DFT results

Task: estimate the DFT (LDA) result for Fe₂MgSr₃O₆ (P4/mmm).
Answer: average volume per atom 12.5 Å³/atom

Task: estimate the hybrid DFT (HSE06) result for GaB₃N₂P₂ (Pmm2) (at a pressure of 8 GPa).
Answer: calculated band gap 1.01 eV

Q: What does DFT-PBE give for lanthanum lutetium oxide (C2/m) (+0.75% [010] uniaxial strain)?
A: The lattice constant a is 13.38 Å, the lattice constant b is 3.869 Å, the unit cell dimension c is 6.412 Å, the calculated density is 8.076 g/cc, the average nearest-neighbour interatomic distance is 2.252 Å and the minimum first-shell distance around Lu is 2.106 Å.

Task: estimate the DFT-PBEsol result for HfNb2N3 (P-3m1).
Answer: near-Fermi-level density of states (DOS, window half-width ≈ 0.2 eV) 0.420 states/eV per atom

Q: What does SevenNet-0 (machine-learned potential) give for HgZnSeTe (R3m)?
A: The average volume per atom is 30.0 Å³/atom.

Q: What does CHGNet 0.3.0 (machine-learned potential) give for Pt₃Fe (P4/mmm) (+2.25% (001) biaxial strain)?
A: The elastic strain energy is 5.077 meV per atom and the average in-plane normal stress (+ tensile, − compressive) is 2.172 GPa.

Task: estimate the TPSS result for VNb₃TaN₅ (R3m) (at a pressure of 4 GPa).
Answer: near-Fermi-level density of states (DOS, window half-width ≈ 0.2 eV) 0.532 states/eV per atom

Task: estimate the DFT (LDA) result for MoSnS₄ (P6̄m2).
Answer: average volume per atom 18.8 Å³/atom

Q: What does DFT-PBEsol give for Pt₂Si₃ (P6₃/mmc)?
A: The calculated density is 9.972 g/cc, the average nearest-neighbour interatomic distance is 2.456 Å, the lattice constant a is 3.903 Å, the unit cell dimension c is 11.97 Å and the avg. 1NN shell distance (Si site) is 2.711 Å.
In experiments on Pt2Si3 (P63/mmc), a = 3.841, c = 11.924 Å (film, X-ray diffraction).

Q: What does WC give for WMoRu2Co4 (Amm2)?
A: The near-Fermi-level density of states (DOS, window half-width ≈ 0.2 eV) is 0.777 states/eV per atom.

Q: What does PET-MAD-S 1.6+D3(BJ) (machine-learned potential) give for karrooite (MgTi2O5) (Cmcm) (+1.5% biaxial strain in the (001) plane, other dimensions held)?
A: The elastic strain energy is 6.694 meV per atom and the average in-plane normal stress (+ tensile, − compressive) is 6.103 GPa.

Q: What does DFT-PBE give for Mg2SnSiO6 (Cm)?
A: The calculated density is 4.339 g/cc, the average nearest-neighbour interatomic distance is 1.884 Å, the lattice constant a is 12.12 Å, the lattice constant b is 3.057 Å, the unit cell dimension c is 6.283 Å and the conventional unit cell angle β is 106.6 deg.

Q: What does DFT (LDA) give for Ag₂RbSbTe₄ (I4̄2m)?
A: The ΔE_f is -0.13 eV per atom.

Q: What does DFT-PBE give for lithium manganese(II) phosphate (I4̄) (cell parameters taken from LiCoPO₄)?
A: The largest atomic spin magnetic moment is 4.851 μB.
When unstrained LiMnPO4 (Pnma) is measured, the ordered moment is 4.29 μB (for Mn).

Task: estimate the DFT (r2SCAN) result for D023 ZrAl3 (I4/mmm) (at 8 GPa).
Answer: lattice constant a 3.917 Å, unit cell dimension c 16.83 Å, calculated density 4.429 g/cc, average nearest-neighbour interatomic distance 2.771 Å, minimum first-shell distance around Al 2.769 Å and d_max from Al to its first coordination shell 2.949 Å
In experiments on ZrAl3 (tetragonal, I4/mmm) at ambient pressure, the density is 4.1 g/cm³. In experiments on ZrAl3 (I4/mmm) at ambient pressure, a = 3.999, c = 17.283 Å (diffraction).

Q: What does PET-OMat-S (machine-learned potential) give for ordered Sn₀.₇₅Si₁.₂₅C (P3m1)?
A: The average volume per atom is 16.5 Å³/atom.

Task: estimate the DFT (r2SCAN) result for NbPb₂ScO₆ (Amm2).
Answer: hole conductivity effective mass (directional harmonic mean) 0.654 m_e

Task: estimate the DFT (r2SCAN) result for CdZnTe2 (R3m).
Answer: calculated E_g^dir 1.301 eV

Task: estimate the PW91 result for TiNbCo4Al2 (P-4m2) (remark: doubtful: it includes the strain energy of another functional's geometry).
Answer: ΔE_f -0.33 eV per atom

Task: estimate the DFT-PBE result for w-aluminium nitride.
Answer: calculated E_g^dir 4.052 eV
Experimentally, AlN (P63mc) has a band gap of 6.02 eV (298 K, direct).

Task: estimate the DFT-PBEsol result for IrRh2Al (P4/mmm) (on the lattice of IrCo2Al).
Answer: average electron speed at the Fermi level 3.752 10⁵ m/s, Drude ħω_p (rms average over x, y and z) 6.609 eV, ab-plane unscreened plasma frequency 6.827 eV, Drude plasma energy ħω_p along the c axis 6.148 eV, ρ_0λ averaged over transport directions 5.728 10⁻¹⁶ Ω m² and bulk resistivity × MFP, basal plane 5.793 10⁻¹⁶ Ω m²

Task: estimate the DFT (LDA) result for Al (Fm-3m) (started as fcc).
Answer: near-Fermi-level density of states (DOS, window half-width ≈ 0.2 eV) 0.391 states/eV per atom, average electron speed at the Fermi level 14.51 10⁵ m/s, G_H 31.38 GPa, polycrystalline Young's modulus (Hill) 83.70 GPa, stiffness matrix element C11 124.1 GPa and stiffness matrix element C12 63.79 GPa
Experimentally, it has a shear modulus of 25 GPa (approximate), a Young's modulus of 68.9 GPa (wire), a C11 of 108.2 GPa (fcc) and a C12 of 62.2 GPa (single crystal, 293 K, isothermal).

Task: estimate the DFT (LDA) result for ordered Hg₀.₅Zn₀.₅Te (R3m).
Answer: average volume per atom 30.3 Å³/atom

Q: What does rVV10 give for MoSnS₂Se₂ (P3m1) (+0.75% (0001) biaxial strain)?
A: The near-Fermi-level density of states (DOS, window half-width ≈ 0.4 eV) is 0.285 states/eV per atom, the elastic strain energy is 1.177 meV per atom and the average in-plane normal stress (+ tensile, − compressive) is 1.074 GPa.

Q: What does DFT-PBE give for trizinc tellurate (R3)?
A: The calculated E_g^dir is 1.166 eV.

Q: What does DFT (r2SCAN) give for C15 Ni₂Sc?
A: The near-Fermi-level density of states (DOS, window half-width ≈ 0.2 eV) is 0.685 states/eV per atom.

Q: What does DFT (LDA) give for CuAlTe2 (P3m1) (at 2 GPa)?
A: The average volume per atom is 26.0 Å³/atom.

Task: estimate the WC result for bismuth iron oxide (R3c) (+2% (101̄0) biaxial strain).
Answer: near-Fermi-level density of states (DOS, window half-width ≈ 0.2 eV) 0.600 states/eV per atom, spin polarization around the Fermi energy -58.05 % and largest atomic spin magnetic moment 2.424 μB
Experiment gives unstrained BiFeO3 (rhombohedrally distorted perovskite, R3c) an ordered moment of 4.11 μB (single crystal, for Fe).

Task: estimate the PET-OMat-S (machine-learned potential) result for MnCoTe₂ (P3̄m1).
Answer: stiffness matrix element C44 35.42 GPa, Poisson's ratio (Voigt–Reuss–Hill average) 0.258, longitudinal sound velocity v_l (polycrystalline) 3.429 km s⁻¹, transverse sound velocity v_t of the polycrystalline aggregate 1.960 km s⁻¹ and θ_D^el 239.0 K

Q: What does DFT (r2SCAN) give for BiGaFe₆ (P6̄m2) (without spin polarization)?
A: The average volume per atom is 12.1 Å³/atom.

Q: What does DFT-PBEsol give for Hf₅CN₄ (R3̄m) (-1.2% (0001) biaxial strain)?
A: The relative change in the (0001) interplanar spacing is 1.007 %.

Q: What does rev-vdW-DF2 give for LaHgAl3 (I4mm)?
A: The ΔE_f is -0.43 eV per atom.